- K3Re2OBr10 (I422, #97): r2SCAN+rVV10 largest spin moment within a sphere 0.74 μB
- NiTeSe2 (R-3m): r2SCAN largest spin moment within a sphere 0.71 μB
- La4ZnSn3 (Pmm2, #25): r2SCAN largest spin moment within a sphere 0.28 μB
- ScZrV2Sb2 (I4mm, #107): r2SCAN largest spin moment within a sphere 1.85 μB, mean spin splitting in the top 1 eV of filled states 0.239 eV, mean spin splitting in the bottom 1 eV of empty states 0.21 eV, largest spin polarisation of a current 36 %, best other order less best altermagnet 7.9 meV per magnetic atom
- FeVO3 (P21/c, #14): r2SCAN+U largest spin moment within a sphere 3.35 μB, best other order less best altermagnet -4.8 meV per magnetic atom
- Na3PaPu3Te8 (R-3m, #166): r2SCAN+rVV10 largest spin moment within a sphere 4.98 μB
- CrNiPt2 (Pmmm): r2SCAN largest spin moment within a sphere 2.92 μB
- CeMnGe (P4/nmm, #129): r2SCAN largest spin moment within a sphere 3.80 μB; vs measured: ordered moment = 2.3 μB (for Mn, 295 K, neutron powder diffraction)
- YMg5 (P4/mmm, #123): r2SCAN largest spin moment within a sphere 0.26 μB
- MnAuF6 (C2/c, #15): r2SCAN+U largest spin moment within a sphere 2.58 μB, best other order less best altermagnet -1.8 meV per magnetic atom
- MoO(PO4) (Pnma): r2SCAN+U largest spin moment within a sphere 0.43 μB, best other order less best altermagnet -7.1 meV per magnetic atom
- MnZn6 (R-3m, #166): r2SCAN largest spin moment within a sphere 3.66 μB
- CaMnSi (P4/nmm, #129): r2SCAN+rVV10 largest spin moment within a sphere 3.72 μB; vs measured: ordered moment = 3.3 μB (for Mn, roughly, by neutron diffraction)
- Na4MnGe2Se6 (C2, #5): r2SCAN largest spin moment within a sphere 4.50 μB
- V2FePd6 (Fmmm, #69): r2SCAN largest spin moment within a sphere 3.23 μB
- K2CoCl4F2 (C2/m): r2SCAN+U largest spin moment within a sphere 1.16 μB
- Cr6AlSn (R-3, #148): r2SCAN largest spin moment within a sphere 3.05 μB
- Ba2FeTeO6 (C2/m, #12): r2SCAN+U largest spin moment within a sphere 3.39 μB
- Mn3Sb2O4I4 (Cmce, #64): r2SCAN+U+rVV10 largest spin moment within a sphere 4.04 μB, mean spin splitting in the top 1 eV of filled states 0.009 eV, mean spin splitting in the bottom 1 eV of empty states 0.00 eV, best other order less best altermagnet 0.3 meV per magnetic atom
- Na2PbUF8 (Pmmm): r2SCAN+U largest spin moment within a sphere 1.68 μB
- BiMn2SnO6 (P1, #1): r2SCAN+U largest spin moment within a sphere 4.12 μB
- V7Ni6 (R-3m, #166): r2SCAN largest spin moment within a sphere 1.50 μB
- Li6CoBr8 (Fm-3m): r2SCAN+U largest spin moment within a sphere 2.68 μB
- YMn2Ga4 (I4/mmm, #139): r2SCAN largest spin moment within a sphere 3.44 μB